crystal & symmetry & system & observed & functional & remark & result \\
\hline
Ni2RhAl3 & P4/mmm & - & - & GGA-PBE & - & lowest optical phonon at the zone centre (negative if imaginary) 122.7 cm⁻¹ \\
Mg3ZnO4 & Pm-3m & - & - & PET-OMat-S+D3(BJ) (machine-learned potential) & - & bulk modulus 171 GPa \\
Na$_{4}$CdTl$_{3}$ & No. 115 & -3% biaxial strain in the (100) plane & - & GGA-PBEsol & - & density of states within about 0.2 eV of the Fermi level 0.268 states/eV per atom \\
ReO3-type tungsten trioxide & - & - & WO3 (P21/c): band gap = 2.8 eV (n-type) & GGA-PBEsol & - & calculated band gap 0.60 eV \\
wurtzite gallium antimonide & - & - & GaSb (F-43m): Poisson's ratio = 0.248 (isotropic average of measured elastic constants), longitudinal speed of sound = 4.26 km/s (298 K), transverse speed of sound = 2.52 km/s; GaSb (zinc blende, F-43m): microindentation hardness = 469 kgf/mm² (20 g load, PMT-3 microhardness tester); GaSb (zincblende, F-43m): Debye temperature = 266 K (300 K) & AM05 & doubtful & elastic constant C44 23.20 GPa; Poisson's ratio (Hill average) 0.239; Vickers hardness (empirical estimate) 4.401 GPa; longitudinal speed of sound in a polycrystal 3.918 km/s; transverse speed of sound in a polycrystal 2.294 km/s; elastic Debye temperature 247.3 K \\
InGaAsBi & Pmm2 & - & - & LDA & - & formation energy -0.07 eV/atom \\
Ta$_{4}$VN$_{5}$ & No. 187 & +0.8% biaxial strain in the (0001) plane & - & r²SCAN & - & strain normal to the (0001) plane -0.263 % \\
YScInN$_{3}$ & No. 156 & -3% uniaxial strain along [0001], other dimensions held & - & GGA-PBEsol & - & static dielectric constant 39.5 \\